First-principles data

DFT (r2SCAN) predicts that gamma-CuTi (No. 129) (+2.4% biaxial strain in the (100) plane, other dimensions held) has an average nearest-neighbour interatomic distance of 2.619 angstrom, a shortest Cu–neighbor distance in the first coordination shell of 2.574 angstrom and a maximum distance from Cu to its first-shell neighbors of 2.777 angstrom.
DFT (r2SCAN) predicts that tetragonal BiLi2O4Tl (No. 121) has a m_e* of 0.85 m_0.
BEEF-vdW gives monoclinic Cd2MgPbSSe3 (No. 6) a theoretical band-gap energy of 0.50 eV.
hybrid DFT (HSE06) predicts that orthorhombic Bi4Ga5InNP (No. 25) (on the lattice of InGa5NPSb4) has a density of states N(E) averaged over approximately E_F ± 0.4 eV of 0.073 states/eV per atom.
DFT (r2SCAN) gives tetragonal NbRu6Si4W (No. 139) a min. optical phonon freq. at Γ (imag. as negative) of 44.45 cm-1.
DFT (r2SCAN) gives cubic CuInIrZr (No. 216) an atomic volume of 16.9 Å³/atom.
DFT (PBEsol) predicts that hexagonal AgSbSr (No. 194) has a density of 6.419 g cm⁻³, an average nearest-neighbour interatomic distance of 2.972 angstrom, a unit-cell edge length a of 4.729 angstrom, a unit cell dimension c of 8.476 angstrom and an avg. NN distance at the Sr site (14 neighbors) of 3.568 angstrom. In the lab, AgSbSr (P63/mmc) shows a = 4.762, c = 8.532 Å (diffraction).
PET-MAD-S 1.6 (machine-learned potential) predicts that LaScP2 (P4/mmm) has a min. optical phonon freq. at Γ (imag. as negative) of 33.27 cm-1.